DFT results

Task: estimate the DFT-HSE06 result for Mg1 O6 Zn5 (P3m1).
Answer: calculated smallest valence-to-conduction band gap at the same k-point 2.751 eV

Task: estimate the DFT (LDA) result for Cd1 Se3 Te1 Zn3 (Pmm2) (uniaxially strained by +1.2% along [010]).
Answer: calculated smallest valence-to-conduction band gap at the same k-point 0.737 eV

Experiment gives GaAl3N4 (alloy, P63mc) a band gap of 5.2 eV (film, doped, 295 K, photoluminescence).
Q: What does ωB97X give for GaAl3N4 (P-4m2) (+2% biaxial strain in the (100) plane, other dimensions held)?
A: The calculated band-gap energy is 9.47 eV.

Q: What does DFT (LDA) give for rock salt AlAs (Fm3̄m) (remark: doubtful: it includes the strain energy of another functional's geometry)?
A: The energy relative to zinc blende is 210.9 meV atom⁻¹.

Q: What does mTASK give for F6 Ni1 Sr1 (R3̄m) ((112̄0) biaxial strain, ε = -4.5%)?
A: The calculated band-gap energy is 2.44 eV.

Q: What does SCAN give for K1 Nb1 Te2 (P6̄m2)?
A: The calculated band-gap energy is 0.77 eV.

Q: What does OFR2 give for C3 Nb3 Ta1 Ti2 (P3m1) (remark: doubtful: it includes the strain energy of another functional's geometry)?
A: The E_f is -0.64 eV per atom.

Task: estimate the DFT-PBEsol result for Al1 Nb1 Ru3 Ti1 (Amm2).
Answer: electrical resistivity at 300 K 11.4 μΩ·cm

Q: What does MVS give for Ag1 Al1 Cd2 Te4 (I4̄2m)?
A: The direction-averaged hole mass m_h (harmonic mean) is 0.509 m0.

Experimentally, NbN (P63/mmc) at ambient pressure has a volume of 10.55 Å³/atom (diffraction).
Q: What does DFT-r2SCAN give for delta′-NbN (P6₃/mmc) (at a pressure of 10 GPa)?
A: The volume per atom is 10.4 Å³/atom.

Task: estimate the DFT-PBEsol result for B19 VPt (Pmma) (uniaxially strained by +3% along [001]).
Answer: D(E) averaged from about 0.2 eV below to about 0.2 eV above E_F 1.008 states/eV per atom, average v_F 3.109 10⁵ m/s, strain-induced change in total energy 12.82 meV atom⁻¹ and stress along the uniaxial loading direction (positive for tension) 9.663 GPa

Task: estimate the DFT-r2SCAN result for Hf2 Mn1 Rh1 (P4/mmm).
Answer: bulk modulus B_0 189 GPa